Simulation summary

DFT-PBE run on In3Ga2P4As in R3m, no. 160 finished: E_f = -0.28 eV atom⁻¹
DFT (r2SCAN) run on zinc-blende aluminum nitride finished: calculated VBM–CBM gap = 3.94 eV [measured: band gap = 5.34 eV (zincblende)]
AM05 run on B1 cadmium oxide, (001) face, 9.4 Å thin film (remark: doubtful) finished: DOS within ~0.2 eV of E_F = 0.057 states/eV per atom
DFT-PBEsol run on intermetallic Li3Mg3Ag2 in Amm2, no. 38, Au dopant on a Mg site (Au_Mg) (site 1 of 2), dopant: Au, 16.7% finished: DOS within ~0.4 eV of E_F = 0.364 states/eV per atom
DFT-PBEsol run on CoNiGeSi in P21/m, no. 11 finished: volume per atom = 12.3 Å3/atom
r2SCAN+SOC run on chalcopyrite MgSiN2 in I-42d finished: E_f = -1.34 eV atom⁻¹
DFT-PBE run on B3P2N in Cmc21, no. 36 finished: electron effective mass = 0.37 m_0
rev-vdW-DF2 run on GeSb2Te4 in R3m, sheet, 2 layers (remark: doubtful) finished: WF = 4.40 eV
DFT-PBE run on calcium nitride fluoride (Ca2NF) in R-3m, no. 166, (11-20) face, 3.5 Å thin film finished: valence band maximum below the vacuum level = 2.59 eV
DFT-PBEsol run on intermetallic Na3AgIn2 in Fd-3m, no. 227, neutral native In interstitial (In_i), supercell of 24 atoms finished: largest host-atom relaxation distance = 2.459 angstrom
hybrid DFT (HSE06) run on CoTa2O6 in P42/mnm, (001) surface, 9.0 Å film finished: calculated VBM–CBM gap = 3.51 eV [measured: bulk CoTa2O6 (trirutile, P42/mnm): band gap = 3.22 eV (powder, UV-Vis diffuse reflectance)]
DFT-PBE run on strontium cobalt nickel arsenide SrCoNiAs2 in I-4m2, no. 119, (100) face, 6.0 Å thin film finished: calculated VBM–CBM gap = 0.00 eV
DFT (r2SCAN) run on barium tin sulfide BaSnS2 in P21/c, no. 14, (010) face, 6.0 Å thin film finished: CBM depth below vacuum = 1.62 eV
DFT-PBE run on scandium indium nitride Sc5InN6 in C2/m, no. 12 finished: closest atom–atom distance = 2.201 angstrom
PET-OMat-S (machine-learned potential) run on intermetallic ThAl3 in P63/mmc, no. 194, neutral Al vacancy (V_Al), 24-site supercell, μ_Th at the Th-rich limit finished: energy of formation = 0.90 eV
PBE+D3(BJ) run on MnBiInTe4 in R3m, sheet, 2 layers finished: DOS within ~0.2 eV of E_F = 0.353 states/eV per atom, DOS spin polarization near E_F = 21.23 %, max. atomic spin moment m_s = 4.095 Bohr magnetons
DFT-PBE run on lead aluminum tin oxide PbAl2SnO6 in R3, no. 146 finished: shear modulus (VRH average) = 72.47 GPa, isotropic Young's modulus in the Voigt–Reuss–Hill (VRH) scheme = 186.7 GPa, elastic stiffness c11 = 300.1 GPa, elastic stiffness c12 = 120.4 GPa
DFT-PBE run on PtIrPd2Ge2Si2 in Pm, no. 6 (remark: doubtful: it includes the strain energy of another functional's geometry) finished: excess enthalpy over a mechanical mixture of Pm PtPd3Ge2Si2 and Pm PtIr3Ge2Si2 = -10.67 meV/atom
DFT (r2SCAN) run on ordered Sb2Se2.5S0.5 in Pmn21, no. 31 finished: electron effective mass = 0.41 m_0
WC run on silver indium selenide (AgInSe2) in P4/nmm, no. 129, (100) face, 5.9 Å thin film finished: DOS within ~0.2 eV of E_F = 0.578 states/eV per atom
DFT-PBE run on chromium disilicide (CrSi2) in I4/mmm, no. 139, (110) face, 6.5 Å thin film (remark: doubtful) finished: WF = 4.25 eV [measured: CrSi2 (P6222): work function = 3.7 eV]
r2SCAN+D3(BJ) run on tungsten rhenium sulfide WReS4 in C2/m, no. 12 finished: E_f = -0.69 eV atom⁻¹
DFT-PBE run on intermetallic K2AgBi in Cmcm, no. 63 finished: incompressibility = 16 GPa
DFT-PBE run on strontium platinum arsenide SrPtAs in P63/mmc, no. 194, Pb dopant on an As site (Pb_As), 1/8 substitution finished: lattice constant a = 4.354 angstrom, cell length c = 9.060 angstrom, average distance from the impurity site to the 3 nearest atoms = 2.711 angstrom, ΔV/V (per-atom volumes) = 2.430 %